DFT results

Task: estimate the r2SCAN+rVV10 result for trigonal BaSi2 (space group P-3m1).
Answer: modulus of rigidity (G) 43 GPa and modulus of elasticity 104 GPa

Task: estimate the r2SCAN+D4 result for hexagonal ThS2 (space group P6_3/mmc, #194).
Answer: modulus of rigidity (G) 14 GPa and modulus of elasticity 36 GPa

Task: estimate the PBEsol result for rock-salt ScS.
Answer: modulus of rigidity (G) 59 GPa and modulus of elasticity 151 GPa

Q: What does r2SCAN+rVV10 give for BaSrSi (space group F-43m)?
A: The modulus of rigidity (G) is 14 GPa and the modulus of elasticity is 36 GPa.

Q: What does r2SCAN+U give for hexagonal CuCoO2 (space group P6_3/mmc, #194)?
A: The modulus of rigidity (G) is 74 GPa and the modulus of elasticity is 198 GPa.

Q: What does r2SCAN give for WMo2Tc3Al (space group P4/nmm)?
A: The modulus of rigidity (G) is 124 GPa and the modulus of elasticity is 321 GPa.

Q: What does r2SCAN give for monoclinic TlAg2Ga3Al4Se12 (space group P2_1, #4)?
A: The modulus of rigidity (G) is 18 GPa and the modulus of elasticity is 44 GPa.

Q: What does r2SCAN+rVV10 give for Bi17As2 (space group C2/m)?
A: The modulus of rigidity (G) is 11 GPa and the modulus of elasticity is 29 GPa.

Task: estimate the r2SCAN result for monoclinic NiV2Se6 (space group C2/m, #12).
Answer: modulus of rigidity (G) 16 GPa and modulus of elasticity 40 GPa

Task: estimate the r2SCAN result for Sc4GaGe3O4 (space group P-42m).
Answer: modulus of rigidity (G) 49 GPa and modulus of elasticity 126 GPa

Task: estimate the r2SCAN+rVV10 result for trigonal LiGa3SnP4 (space group P3m1, #156).
Answer: modulus of rigidity (G) 32 GPa and modulus of elasticity 82 GPa

Q: What does r2SCAN+U give for Ni3Pt3Rh4Ir2O18 (space group P3)?
A: The modulus of rigidity (G) is 98 GPa and the modulus of elasticity is 257 GPa.

Task: estimate the r2SCAN+rVV10 result for orthorhombic PbSn (space group Immm, #71).
Answer: modulus of rigidity (G) 23.3 GPa and modulus of elasticity 60.6 GPa

Task: estimate the r2SCAN result for monoclinic Mo2AlGe3 (space group C2, #5).
Answer: modulus of rigidity (G) 106 GPa and modulus of elasticity 264 GPa

Q: What does r2SCAN+rVV10 give for monoclinic In5Sn2Bi5 (space group C2/m, #12)?
A: The modulus of rigidity (G) is 6 GPa and the modulus of elasticity is 18 GPa.

Q: What does r2SCAN give for monoclinic NbO2 (space group C2/m, #12)?
A: The modulus of rigidity (G) is 60 GPa and the modulus of elasticity is 161 GPa.
When NbO2 (tetragonal, I41/a) is measured, the shear modulus is 97.19 GPa (296 K, Hill average from single-crystal constants, ultrasonic pulse).

Task: estimate the r2SCAN result for orthorhombic Ca6NbO8 (space group Cmmm, #65).
Answer: modulus of rigidity (G) 73 GPa and modulus of elasticity 179 GPa

Q: What does r2SCAN+rVV10 give for monoclinic Sr3SnSe2S2 (space group Cm, #8)?
A: The modulus of rigidity (G) is 25 GPa and the modulus of elasticity is 64 GPa.

Q: What does r2SCAN give for Co3IrO6 (space group R3)?
A: The modulus of rigidity (G) is 143 GPa and the modulus of elasticity is 366 GPa.

Q: What does r2SCAN+rVV10 give for RbCu2TaTe4 (space group Ama2)?
A: The modulus of rigidity (G) is 9 GPa and the modulus of elasticity is 24 GPa.

Task: estimate the r2SCAN+U result for VO (space group Pmmn).
Answer: modulus of rigidity (G) 105 GPa and modulus of elasticity 264 GPa

Task: estimate the r2SCAN+U result for triclinic CuO (space group P-1, #2).
Answer: modulus of rigidity (G) 51 GPa and modulus of elasticity 135 GPa
In the lab, CuO (C2/c) shows a shear modulus of 47 GPa (polycrystal, measured elastic data extrapolated to full density) and a Young's modulus of 125 GPa (polycrystal, measured elastic data extrapolated to full density).

Task: estimate the r2SCAN+rVV10 result for monoclinic BaSrPH (space group P2_1/c, #14).
Answer: modulus of rigidity (G) 22 GPa and modulus of elasticity 55 GPa

Task: estimate the r2SCAN result for monoclinic Li5Al10Nb3V2N20 (space group P2_1, #4).
Answer: modulus of rigidity (G) 78.9 GPa

Task: estimate the r2SCAN+rVV10 result for rhombohedral Be3N2 (space group R3m, #160).
Answer: modulus of rigidity (G) 172 GPa and modulus of elasticity 410 GPa

Task: estimate the r2SCAN+D4 result for ZrNb2 (space group P-3m1).
Answer: modulus of rigidity (G) 22 GPa and modulus of elasticity 63 GPa

Task: estimate the r2SCAN result for cubic Pd3CuIn4 (space group Im-3m, #229).
Answer: modulus of rigidity (G) 33 GPa and modulus of elasticity 92 GPa

Task: estimate the r2SCAN result for ZnSi2PN5 (space group P21).
Answer: modulus of rigidity (G) 107 GPa and modulus of elasticity 261 GPa

Task: estimate the r2SCAN+rVV10 result for rhombohedral ScB (space group R-3m, #166).
Answer: modulus of rigidity (G) 85 GPa and modulus of elasticity 206 GPa

Q: What does r2SCAN give for tetragonal Ga2Ge2Se (space group I4_1/amd, #141)?
A: The modulus of rigidity (G) is 38 GPa and the modulus of elasticity is 94 GPa.

Q: What does r2SCAN give for rhombohedral Cu4NbPSe3 (space group R3m, #160)?
A: The modulus of rigidity (G) is 35 GPa and the modulus of elasticity is 92 GPa.

Task: estimate the r2SCAN+rVV10 result for trigonal ZnInNS (space group P3m1, #156).
Answer: modulus of rigidity (G) 40 GPa and modulus of elasticity 107 GPa